Benchmark for aurivilliusite (Hg2OI)

Volume
- calculated, PBE+D3(BJ): 25.77 Å³/atom
- calculated, PBE: 28.13 Å³/atom
- calculated, r²SCAN+rVV10: 25.16 Å³/atom
- calculated, r2SCAN: 26.12 Å³/atom
- calculated, PET-MAD-S 1.6+D3(BJ) (machine-learned potential): 25.3 Å³/atom
- calculated, LDA: 24.24 Å³/atom
- expt.: 25.21 Å³/atom (diffraction)